Computed values

## L12 ScAl<sub>3</sub>, -4.5% (110) biaxial strain, out-of-plane dimension fixed
revPBE results
DOS near E<sub>F</sub> (about ±0.2 eV): 0.311 states/eV per atom
⟨v<sub>F</sub>⟩: 7.231 10⁵ m/s
energy difference ΔE with respect to the unstrained lattice: 52.63 meV atom⁻¹
average in-plane stress (tensile positive): -12.01 GPa

## cristobalite-type BPO4 (I-4), +3% biaxial strain in the (100) plane
HSE06@PBE results
computed direct band gap: 9.289 eV

## tetragonal ordered Ge<sub>0.75</sub>Si<sub>0.25</sub> (No. 115), [001] axis strained uniaxially by +4.5%
PBEsol results
computed E<sub>g</sub>: 0.00 eV

## cubic BaF2 (Fm-3m), -1.5% uniaxial strain along [110]
PBE results
energy difference ΔE with respect to the unstrained lattice: 1.111 meV atom⁻¹
uniaxial stress σ (positive in tension): -1.147 GPa

## YCo2Ge2 (I4/mmm)
PBEsol results
DOS near E<sub>F</sub> (about ±0.2 eV): 0.671 states/eV per atom

## zinc-blende BP, external pressure of 6 GPa
PBEsol results
volume: 11.2 Å³/atom
experiment: BP (F-43m) at ambient pressure: volume = 11.77 Å³/atom (diffraction)

## antifluorite Li<sub>2</sub>Te (No. 225), +2.4% strain along [111], no Poisson relaxation
GW (G0W0@PBE) results
computed E<sub>g</sub>: 3.71 eV

## L10 PtZn
PBEsol results
volume: 14.0 Å³/atom
experiment: volume = 14.40 Å³/atom (diffraction)